Task: estimate the r²SCAN result for Ga2NiRhSr [I-4m2].
Answer: a 4.157 Å, unit cell dimension c 10.79 Å, mass per unit volume 6.923 g cm⁻³ and average nearest-neighbour interatomic distance 2.592 Å

Task: estimate the LDA result for TiIn [P4/mmm].
Answer: lowest zone-center optical phonon frequency (negative if imaginary) 178.5 cm⁻¹

Task: estimate the HSE06 result for CuIn3P2S2 [P-4m2].
Answer: calculated direct band gap 1.083 eV and hole effective mass (harmonic mean over directions) 0.377 mₑ

Task: estimate the r²SCAN result for AlIr3Si2 [P4/mmm].
Answer: mass per unit volume 13.73 g cm⁻³, average nearest-neighbour interatomic distance 2.554 Å, a 2.822 Å, unit cell dimension c 10.02 Å and avg. NN distance at the Si site (8 neighbors) 2.552 Å

Task: estimate the PBEsol result for AgSrZn [P4/nmm].
Answer: bulk modulus B 39 GPa

Task: estimate the HSE12+SOC result for AcO6SSc [P312].
Answer: calculated VBM–CBM gap 4.77 eV

Task: estimate the optB88-vdW result for Hg3MgS2Te2 [R3m] (+2% biaxial strain in the (0001) plane).
Answer: strain energy per atom 5.335 meV per atom and average in-plane stress (σxx + σyy)/2 (tensile > 0) 1.382 GPa

Task: estimate the HSE06 result for GeSi5Sn2 [P3m1] (remark: doubtful).
Answer: calculated VBM–CBM gap 0.23 eV

Task: estimate the HSE06 result for AlCuSe2 [P42/m] (+2.25% biaxial strain in the (001) plane, other dimensions held).
Answer: lowest zone-center optical phonon frequency (negative if imaginary) 58.74 cm⁻¹

Q: What does r²SCAN give for Ba2SeTe [R-3m]?
A: The εs is 12.1.

Task: estimate the HSE06 result for GdVO4 [I41/amd].
Answer: formation enthalpy -3.12 eV atom⁻¹

Task: estimate the HSE03 result for Cu5AuGa2 [I4/mmm].
Answer: calculated VBM–CBM gap 0.00 eV

Task: estimate the HSE06 result for CuO [P42/mmc].
Answer: volume per atom 10.9 Å³ per atom
Experimentally, CuO (C2/c) has a volume of 10.11 Å³/atom (diffraction).

Q: What does r²SCAN give for AcCsS2 [P63/mmc]?
A: The εs is 11.0.

Q: What does PBEsol give for AlGa5P4Sb2 [Pmm2]?
A: The bulk modulus B is 72 GPa.

Q: What does PBEsol+SOC give for F6FrRu [R-3m]?
A: The maximum atom-resolved spin moment is 2.054 Bohr magnetons and the largest magnitude of the atomic orbital moment μL is 0.038 Bohr magnetons.